DFT results

[r2SCAN] Sc3Ni3Ga3H2 (P-62m): cell volume per atom = 12.9 A^3/atom
[r2SCAN] Ba2CaB2O6 (#12): cell volume per atom = 13.8 A^3/atom [lab value: volume 13.76 Å³/atom (diffraction)]
[r2SCAN+D4] Hg7Br4 (#10): cell volume per atom = 32.1 A^3/atom
[HSE06] K2AgSbS3 (Cm): cell volume per atom = 30.1 A^3/atom
[r2SCAN] WTi2 (#164): cell volume per atom = 16.3 A^3/atom
[r2SCAN] ZnPdSr (#62): cell volume per atom = 22.2 A^3/atom
[r2SCAN] Ta2CaO6 (#147): cell volume per atom = 13.3 A^3/atom [lab value: Ta2CaO6 (Pnma): volume 12.41 Å³/atom (diffraction)]
[r2SCAN+rVV10] BaPoO3 (#62): cell volume per atom = 16.8 A^3/atom